ZrSnO3 [R3m]
functional: DFT-r2SCAN
formation energy: -2.66 eV/atom

RbB6 [Pm-3m]
functional: DFT-r2SCAN
formation energy: -0.01 eV/atom

Ba1 Li3 P2 [#12]
functional: r²SCAN+rVV10
formation energy: -0.96 eV/atom

Ca3SbN [Pm-3m]
functional: DFT-r2SCAN
formation energy: -1.30 eV/atom

cubic BaTiO3 [Pm-3m]
functional: r²SCAN0
formation energy: -3.45 eV/atom
observed: BaTiO3 (P4mm): formation enthalpy -1660 kJ/mol (298 K, Barin's thermochemical tables)

melilite-type Sr2MgGe2O7
functional: DFT-HSE06
formation energy: -2.47 eV/atom

Al1 Co4 Fe3 [#123]
functional: DFT-r2SCAN
formation energy: -0.31 eV/atom

Ho3SnN [Pm-3m]
functional: r²SCAN+rVV10
formation energy: -1.26 eV/atom

F1 Na1 O4 S1 Zn1 [#15]
functional: r²SCAN+rVV10
formation energy: -2.00 eV/atom

Ga1 S1 [#160]
functional: DFT-r2SCAN
formation energy: -0.78 eV/atom
observed: Ga1 S1 (P63/mmc): formation enthalpy -194.1 kJ/mol (298 K)

Al1 B2 Bi1 O6 [#5]
functional: HSEsol
formation energy: -2.40 eV/atom

Ge1 La1 Pd2 Sb1 [#129]
functional: r²SCAN+rVV10
formation energy: -0.96 eV/atom

Co3 Cu1 Y4 [#25]
functional: DFT-PBEsol
formation energy: -0.18 eV/atom

ScHf3Zr2 [P6mm]
functional: DFT-r2SCAN
formation energy: 0.01 eV/atom

Ca1 Co1 O12 P3 Ti1 [#161]
functional: r²SCAN+U
formation energy: -2.64 eV/atom

O7 Sr1 V3 [#59]
functional: DFT-r2SCAN
formation energy: -2.83 eV/atom

LaGeBO5 [P31]
functional: DFT-r2SCAN
formation energy: -2.77 eV/atom

ordered CaTe0.8Se0.2 [#119]
functional: HSEsol
formation energy: -1.65 eV/atom

Ag2 Hg1 S4 Si1 [#31]
functional: r²SCAN+rVV10
formation energy: -0.41 eV/atom

Bi2 Cs2 Pd1 [#63]
functional: DFT-HSE06
formation energy: -0.51 eV/atom

Cs3Ta(O2)4 [I-42m]
functional: DFT-r2SCAN
formation energy: -1.57 eV/atom

K2HgSnSe4 [I-42m]
functional: DFT-HSE06
formation energy: -0.83 eV/atom

Ca2Sb2O7 [Imma]
functional: r²SCAN+U
formation energy: -2.45 eV/atom

Ge3Sb4O12 [I-43d]
functional: HSEsol
formation energy: -1.55 eV/atom